RbNaHg2Br6 (11-20) surface (R-3), 10.7 Å film by mTASK → calculated electronic band gap 3.91 eV
TaRhNi2 (Amm2) by DFT (r2SCAN) → density of electronic states g(E) within roughly 0.4 eV on either side of the Fermi level 0.456 states/eV per atom
KZnP (11-20) surface (P63/mmc), 10.1 Å film by rVV10 → electron affinity χ 3.06 eV
gamma-GaSe (R3m), V substituting for Ga (site 2 of 2), 25% V by B3LYP → calculated max. energy gap near E_F 0.525 eV, calculated electronic gap between occupied and empty levels 0.525 eV, net magnetic moment of the simulation cell (spin only) 2 μ_B, highest spin moment of any atom 2.084 μ_B [measured: undoped GaSe (R3m): band gap = 2.0 eV]
Heusler alloy TiRu2Ge (110) surface, 8.5 Å film by r²SCAN+SOC → calculated electronic band gap 0.00 eV
ThCr2Si2-type SrCo2Si2 (100) surface, 7.8 Å film by DFT (PBEsol) → E_vac − E_F 3.95 eV
LaHfGe3 (P63/mmc), neutral He interstitial, 30-atom cell, from the pure elements by PET-MAD-S 1.6 (machine-learned potential) → E_f 2.41 eV
CdSe (Fm-3m), Er substituting for Cd, 1 in 16 by HSE03 → net magnetic moment of the simulation cell (spin only) 2.75 μ_B, highest spin moment of any atom 2.708 μ_B
Pt3Pd2Ga (C2/m) by DFT (PBEsol) → lowest ω_opt(Γ) (< 0 if imaginary) 50.40 cm^-1
SrZn2InGa (Imm2) by hybrid DFT (HSE06) → density of electronic states g(E) within roughly 0.2 eV on either side of the Fermi level 0.295 states/eV per atom
Ag2CO3 (silver carbonate) (P-6), Al_C center (site 1 of 3), 1 in 6 by DFT (r2SCAN) → unit-cell edge length a 9.178 Å, lattice parameter c 3.262 Å, ⟨d⟩ from the doped site to its 3 NNs 1.700 Å, ΔV_atom/V_atom 2.206 %
BaPt4Si4 (I4/m) by optB88-vdW → calculated electronic band gap 0.00 eV
SnPt3Se8 (P-3m1), In_Pt center (site 1 of 2), 1 in 9 by HISS → density of electronic states g(E) within roughly 0.4 eV on either side of the Fermi level 0.093 states/eV per atom
Y2PdCuAl4 (Amm2) by DFT (PBEsol) → lowest ω_opt(Γ) (< 0 if imaginary) 108.8 cm^-1
Cu3InTiSe4 (P-43m) by rMS-RPBEl → mean atomic volume 24.7 Å3/atom
Zr6IrCu5 (Cmmm) by DFT (PBEsol) → density of electronic states g(E) within roughly 0.4 eV on either side of the Fermi level 0.891 states/eV per atom
Hf2Zr2SO5 (P1) by DFT (PBEsol) (remark: doubtful: the cell and its end members may not have kept one structure) → HfZrS3–HfZrO3 mixing energy (C2/m endmembers as reference) 22.46 meV atom⁻¹
ScPtSn (11-20) surface (P63mc), 9.0 Å film by DFT (PBEsol) → calculated electronic band gap 0.00 eV
YGe (Pnma), (100) surface, 11.8 Å film by hybrid DFT (HSE06) → calculated electronic band gap 0.00 eV [measured: bulk YGe (Cmcm): band gap = 0 eV (metallic, no gap)]
Ga5Al2P4Sb3 (Cm), Ge substituting for Sb (site 2 of 3), 1 in 9 by r²SCAN+D3(BJ)-ATM → substitution energy 0.25 eV
AgIn4AlTe8 (P-42m) by PET-OMat-S (machine-learned potential) → G_Hill 11.28 GPa, Hill-averaged Young's modulus 28.55 GPa, C11 31.74 GPa, C12 16.38 GPa, C13 15.10 GPa, C33 27.26 GPa
ordered Mg0.2Zn0.8Se (I-4) by PET-OMat-S (machine-learned potential) → C44 33.72 GPa, polycrystalline Poisson's ratio ν (Hill average) 0.300, aggregate compressional wave velocity V_P 4.311 km/s, transverse elastic wave velocity in the polycrystal 2.305 km/s, θ_D from the mean sound velocity 264.8 K
FePtNi2 (100) surface (I-4m2), 7.3 Å film by DFT (PBEsol) → E_vac − E_F 4.95 eV
Ga2Al2NP3 (Pm), Cd_Al center (site 1 of 4), 1 in 8 by DFT (r2SCAN) → substitution energy 2.47 eV